{"formula": "C40 CrSi2", "sg": "P6222", "case": "-1.5% biaxial strain in the (0001) plane, other dimensions held", "xc": "HSE06", "computed Eg [eV]": 1.43, "lab value": "unstrained CrSi2 (C40 hexagonal, P6222): band gap 0.35 eV (indirect)"}
{"formula": "Mg2Hg2SSeTe2", "sg": "Cmm2, #35", "case": "on the lattice of Cd2Hg2SSeTe2", "xc": "r²SCAN", "softest optical mode frequency at q = 0 (negative if unstable) [cm⁻¹]": 15.00}
{"formula": "AuGaSSe", "sg": "I2_12_12_1, #24", "case": "on the lattice of AgGaSSe", "xc": "PBEsol", "softest optical mode frequency at q = 0 (negative if unstable) [cm⁻¹]": -36.20}
{"formula": "SiSn", "sg": "Pnnm, #58", "xc": "r²SCAN", "VRH shear modulus G [GPa]": 42.19, "Hill-averaged Young's modulus [GPa]": 103.8, "ν_VRH": 0.230, "empirically predicted hardness HV [GPa]": 6.371, "polycrystalline longitudinal sound velocity [km s⁻¹]": 5.159}
{"formula": "Zr3TaC2N2", "sg": "R-3m, #166", "xc": "r²SCAN+D3(BJ)-ATM", "E_f [eV per atom]": -1.50}
{"formula": "B33 HfNi", "sg": "Cmcm", "xc": "PET-OMat-S (machine-learned potential)", "E_f [eV per atom]": -0.53, "lab value": "formation enthalpy -96.6 kJ/mol (298 K, direct synthesis calorimetry)"}
{"formula": "Ag7Cu", "sg": "Fm-3m, #225", "xc": "rev-vdW-DF2", "computed Eg [eV]": 0.00}
{"formula": "MoAu3", "sg": "R-3m", "xc": "r²SCAN", "mean density of states in a window of roughly ±0.2 eV centred on EF [states/eV per atom]": 0.661, "average Fermi velocity [10⁵ m/s]": 5.299}
{"formula": "GeSi3", "sg": "P-4m2, #115", "case": "at 3 GPa", "xc": "LDA", "computed Eg [eV]": 0.16}
{"formula": "ZrSe2 (zirconium diselenide)", "sg": "R-3m, #166", "xc": "rVV10", "remark": "without LO-TO splitting", "highest phonon wavenumber at q = 0 (without LO–TO splitting) [cm⁻¹]": 246}
{"formula": "NaCeS2", "sg": "R-3m, #166", "xc": "PBEsol", "remark": "without LO-TO splitting", "highest phonon wavenumber at q = 0 (without LO–TO splitting) [cm⁻¹]": 248}
{"formula": "BaCrNiAs2", "sg": "I-4m2, #119", "case": "+3.6% biaxial strain in the (100) plane, other dimensions held", "xc": "TASK", "remark": "doubtful", "mean density of states in a window of roughly ±0.2 eV centred on EF [states/eV per atom]": 0.523, "DOS spin polarization near EF [%]": 99.41, "maximum local spin moment [Bohr magnetons]": 3.496}
{"formula": "MoNi2Al", "sg": "P4/mmm, #123", "xc": "LDA", "average volume per atom [Å³/atom]": 11.8}
{"formula": "cubic perovskite SrFeO3", "sg": "Pm-3m", "case": "+3% uniaxial strain along [001]", "xc": "MACE-MPA-0 (machine-learned potential)", "average volume per atom [Å³/atom]": 12.2}
{"formula": "Cd2Zn5STe6", "sg": "R3m, #160", "xc": "LC-ωPBE+SOC", "computed Eg^dir [eV]": 5.154}
{"formula": "Ba3V2O8 (barium orthovanadate)", "sg": "R-3m, #166", "case": "at 4 GPa", "xc": "B1WC", "computed Eg^dir [eV]": 5.482, "lab value": "Ba3V2O8 (rhombohedral, R-3m) at ambient pressure: optical gap 4.0 eV (fundamental absorption boundary, optical absorption)"}
{"formula": "Zr4CN3", "sg": "Amm2", "xc": "PBEsol", "E_f [eV per atom]": -1.21}
{"formula": "TiNbWN3", "sg": "P-6, #174", "xc": "r²SCAN", "a-axis length [Å]": 5.000, "unit cell dimension c [Å]": 2.816, "mass density [g cm⁻³]": 9.988, "mean NN distance [Å]": 2.172}
{"formula": "Pt5Au", "sg": "P4/mmm, #123", "xc": "SevenNet-0 (machine-learned potential)", "average volume per atom [Å³/atom]": 16.0}
{"formula": "Cs2TeF4Cl2", "sg": "I4/mmm, #139", "xc": "TPSS", "computed Eg [eV]": 3.28}
{"formula": "Ti2FeIr2PdAl2", "sg": "P-4m2, #115", "case": "-1% biaxial strain in the (001) plane", "xc": "r²SCAN", "ε⊥ (normal to the (001) plane) [%]": 1.410}
{"formula": "CsCl-type iron monosilicide", "case": "-1% biaxial strain in the (110) plane", "xc": "HSE12s", "remark": "doubtful: the average over energy may be far from the value at the Fermi level itself, and can even change the other way", "mean density of states in a window of roughly ±0.2 eV centred on EF [states/eV per atom]": 0.046}
{"formula": "MgPtIn", "sg": "F-43m, #216", "xc": "r²SCAN+rVV10+SOC", "average volume per atom [Å³/atom]": 20.7}
{"formula": "Mo2PdTe3Se3", "sg": "R3, #146", "xc": "r²SCAN+rVV10", "net magnetic moment μ [μ_B/atom]": 0.44}